Calculated properties

Calculations on TcTi3Zr5 in R3 with DFT (r2SCAN) yield an atomic volume of 20.1 Å³/atom.
With DFT (r2SCAN), we obtain for NiCoFe4 in P-3m1 an atomic volume of 11.5 Å³/atom.
Calculations on NiCs5O4 in P21/c with r2SCAN+U yield an atomic volume of 29.2 Å³/atom.
Calculations on AlSi3Te6 in P312 with r2SCAN+D4 yield an atomic volume of 28.9 Å³/atom.
Calculations on VRu in P4/nmm with DFT (r2SCAN) yield an atomic volume of 13.4 Å³/atom. In the lab, VRu (Pm-3m) shows a volume of 13.50 Å³/atom (diffraction).
With r2SCAN+rVV10, we obtain for Ca3Sc2S5 in C2/m an atomic volume of 20.3 Å³/atom.
Calculations on Cs2Zn3Se4 in Ibam with DFT (r2SCAN) yield an atomic volume of 28.9 Å³/atom.
With DFT (r2SCAN), we obtain for Si8H3Br3 in P63 an atomic volume of 22.0 Å³/atom.
With r2SCAN+rVV10, we obtain for Li2Ti6Zn in I4/mmm an atomic volume of 17.1 Å³/atom.
With DFT (r2SCAN), we obtain for Ga2SiAs in P-4m2 an atomic volume of 22.3 Å³/atom.
Calculations on Ba3TeO6 in P-1 with DFT (r2SCAN) yield an atomic volume of 16.7 Å³/atom.
Calculations on WInYBaO6 in R3m with DFT (r2SCAN) yield an atomic volume of 14.7 Å³/atom.
With hybrid DFT (HSE06), we obtain for Lu2AlO7P in Cm an atomic volume of 12.9 Å³/atom.
With DFT (r2SCAN), we obtain for Fe4Ta3Hf2Sr2Sb5S2 in I-4m2 an atomic volume of 20.4 Å³/atom.
Calculations on MoTi2Si in Ama2 with DFT (r2SCAN) yield an atomic volume of 15.0 Å³/atom.
Calculations on TiHgCu2Te4 in P-42m with DFT (r2SCAN) yield an atomic volume of 29.2 Å³/atom.
Calculations on BaZrO(TeO3)2 in Ama2 with r2SCAN+rVV10 yield an atomic volume of 15.4 Å³/atom.
Calculations on GaGe2Si2As in P212121 with r2SCANh yield an atomic volume of 22.4 Å³/atom.
With DFT (r2SCAN), we obtain for Zn2Au in Pnma an atomic volume of 15.5 Å³/atom.
With r2SCAN+U, we obtain for SnNiLi2O4 in P2/m an atomic volume of 9.8 Å³/atom.
Calculations on Hf2IrAl3 in Ama2 with DFT (r2SCAN) yield an atomic volume of 16.6 Å³/atom.
Calculations on Y3Ge2C12 in P-3m1 with rev-vdW-DF2 yield an atomic volume of 13.1 Å³/atom.
Calculations on Pt2Fe2O7 in P-1 with r2SCAN+U yield an atomic volume of 10.7 Å³/atom.
Calculations on GeSb2Se4 in R3m with r2SCAN+rVV10 yield an atomic volume of 25.9 Å³/atom.
Calculations on KNbO2 in P63/mmc with hybrid DFT (HSE06) yield an atomic volume of 12.5 Å³/atom.
Calculations on AuTa2C in P63/mmc with DFT (r2SCAN) yield an atomic volume of 14.7 Å³/atom.
With r2SCAN+U, we obtain for NaCuO2 in Pmmn an atomic volume of 11.0 Å³/atom. As measured, NaCuO2 (C2/m) has a volume of 11.45 Å³/atom (diffraction).
Calculations on AlB2-type MgB2 in P6/mmm with DFT (r2SCAN) yield an atomic volume of 9.6 Å³/atom. As measured, it has a volume of 9.68 Å³/atom (diffraction).
Calculations on VF3 in Cmcm with DFT (r2SCAN) yield an atomic volume of 14.7 Å³/atom. Measurements on VF3 (R-3c) find a volume of 12.95 Å³/atom (diffraction).
Calculations on Al2CO in I-42d with DFT (r2SCAN) yield an atomic volume of 11.2 Å³/atom.
Calculations on Cs4BaSr3Sb3AsO12 in P3 with DFT (r2SCAN) yield an atomic volume of 22.3 Å³/atom.
Calculations on SnIn3Pt3PdTi4Li3 in R3m with r2SCAN+rVV10 yield an atomic volume of 16.4 Å³/atom.